First-principles data

When BaYMn2O5 in P4/mmm (+2.4% uniaxial strain along [001]) is calculated with LDA (VWN) (remark: not the ground state), the magnetic moment is 0.9 Bohr magnetons per atom. In experiments on unstrained BaYMn2O5 (P4/nmm), the saturation moment per atom is 0.1056 μB (powder, magnetization).
When Cu4NH in P-43m (-1.2% biaxial strain in the (001) plane) is calculated with GGA-PBEsol (remark: without LO-TO splitting), the maximum zone-center phonon frequency (no LO-TO splitting) is 1396 cm⁻¹.
When CaTe (calcium telluride) in P6_3/mmc is calculated with GGA-PBEsol, the calculated direct band gap is 2.329 eV.
We ran r2SCAN meta-GGA on NaCl-type strontium sulfide (pressurized to 1.5 GPa) and found that its calculated bandgap is 2.8 eV. In experiments on SrS (Fm-3m) at ambient pressure, the band gap is 4.1 eV.
When ordered Ga2Sn0.5Si0.5O5 in Amm2 (with the lattice vectors of Al4SnSiO10) is calculated with GGA-PBEsol, the calculated bandgap is 3.0 eV.
When alpha-PbO2-type germanium dioxide is calculated with HSE06+D3(BJ), the calculated bandgap is 3.8 eV. In the lab, GeO2 (rutile, P42/mnm) shows a band gap of 4.6 eV.
We ran GLLB-SC on the sodium gold bromide NaAuBr2 in R-3m (remark: doubtful) and found that its hole effective mass (harmonic mean over directions) is 1.103 m0.
When BaSrTi2O6 in P4/mmm is calculated with PBEsol0, the calculated bandgap is 3.8 eV. Experiment gives Ba0.5Sr0.5TiO3 (alloy, Pm-3m) an optical gap of 3.05 eV (film, spin-coated at 5500 rpm on Si(100), annealed 850 C, reflectance Tauc plot).
When SnSiO4 in F-43m (at 5 GPa) is calculated with GGA-PBE, the cell volume per atom is 22 Å^3/atom.
When CrTiNbN3 in P3m1 is calculated with TPSS, the magnetic moment is 0.4 Bohr magnetons per atom.
When ordered In0.25Ga0.75Se in P3m1 is calculated with PET-MAD-S 1.6+D3(BJ) (machine-learned potential), the polycrystalline shear modulus in the Voigt-Reuss-Hill approximation is 18.38 GPa, the Hill-averaged Young's modulus is 46.21 GPa, the C11 is 89.87 GPa, the C12 is 26.14 GPa, the C13 is 11.51 GPa and the C33 is 37.77 GPa.
We ran r2SCAN meta-GGA on In2AlAs2Sb in P3m1 (at 3 GPa) and found that its cell volume per atom is 27 Å^3/atom.
We ran SevenNet-l3i5 (machine-learned potential) on B1 Li1 Se4 Si1 in I-4 and found that its formation energy from the elements is -0.5 eV/atom.
We ran mBJ on Mg3ZnO4 in C2/m and found that its calculated direct band gap is 5.319 eV.
When GaSbTe3 in Cc is calculated with GGA-PBE (remark: doubtful), the hole effective mass (harmonic mean over directions) is 0.909 m0.
When Ni1 O1 S1 Sr1 in Pmmm is calculated with revPBE, the cell volume per atom is 19 Å^3/atom.
When Ru2Pd5Ge2Si2 in P3m1 is calculated with GGA-PBEsol, the average DOS within approximately ±0.4 eV of the Fermi level is 0.495 states/eV per atom.
We ran GGA-PBE on intermetallic MoCoZn2 in P4/mmm and found that its calculated bandgap is 0.0 eV.
We ran GGA-PBE on monoclinic WO3 in P21/c (+2% uniaxial strain along [100]) (remark: doubtful) and found that its hole effective mass (harmonic mean over directions) is 1.732 m0.
When the europium magnesium oxide Eu2MgO3 in Immm is calculated with GGA-PBEsol, the cell volume per atom is 14 Å^3/atom.
When NiMo in P4/mmm is calculated with GGA-PBE, the ab-plane ρ × λ is 4.893 10⁻¹⁶ Ω m² and the ρ0λ along c is 7.536 10⁻¹⁶ Ω m².
When S3 Se1 Sn1 V1 in P2_1/m (+1.5% axial strain in the [001] direction) is calculated with PBE+D3(BJ), the calculated bandgap is 0.0 eV.
When ordered CuIn0.75Al0.25O2 in P2/m (+1% axial strain in the [001] direction) is calculated with DFT-LDA (remark: doubtful), the hole effective mass (harmonic mean over directions) is 1.408 m0.
When ZrCrN2 in P-3m1 is calculated with PET-OMat-S (machine-learned potential) (remark: not the ground state), the incompressibility is 216 GPa.
We ran r2SCAN meta-GGA on As1 Nb2 O10 Sb1 in Pm and found that its As-site bond length averaged over the 6 nearest neighbours is 1.887 Å.
When Fe4Co3Pd in Im-3m is calculated with PET-OMat-S (machine-learned potential), the formation energy from the elements is 0.0 eV/atom.
We ran rigid-ion Morse (force field) on MgGeO3 (magnesium metagermanate) in R32 ((0001) in-plane biaxial strain of +1.2%) and found that its cell volume per atom is 10 Å^3/atom. Measurements on unstrained MgGeO3 (C2/c) find a volume of 10.88 Å³/atom (293 K, diffraction).
We ran r2SCAN meta-GGA on the cesium niobium tungsten oxide CsNbWO6 in Imma ((100) in-plane biaxial strain of +4.5%) and found that its average electron effective mass is 0.83 m0.
When Ag in Fm-3m is calculated with GGA-PBE, the Poisson's ratio from the Hill-averaged bulk and shear moduli is 0.384, the polycrystalline longitudinal sound velocity is 3.684 km/s, the aggregate shear-wave velocity VS is 1.601 km/s and the Debye temperature from elastic constants is 206.4 K. As measured, Ag (Fm-3m) has a Poisson's ratio of 0.37 (fcc), a longitudinal speed of sound of 3650 m/s, or 3.65 km/s (298 K), a transverse speed of sound of 1590 m/s, or 1.59 km/s (from measured elastic properties) and a Debye temperature of 226 K (from elastic constants, T to 0 K).
When intermetallic WSn2 in P6_222 is calculated with r2SCAN meta-GGA, the cell volume per atom is 19 Å^3/atom.
We ran GGA-PBE on a freestanding sheet of PtS2 (platinum disulfide) (with the lattice vectors of PtSe2) and found that its ionization energy is 6.2 eV.
When ordered Sb2Se0.5Te2.5 in P1 (ε_biax = +3% in the (100) plane, all other strains zero) is calculated with PBE+D3(BJ) (remark: doubtful: it relaxed to a cell whose proportions differ from the given one's by over 8%), the calculated direct band gap is 0.107 eV.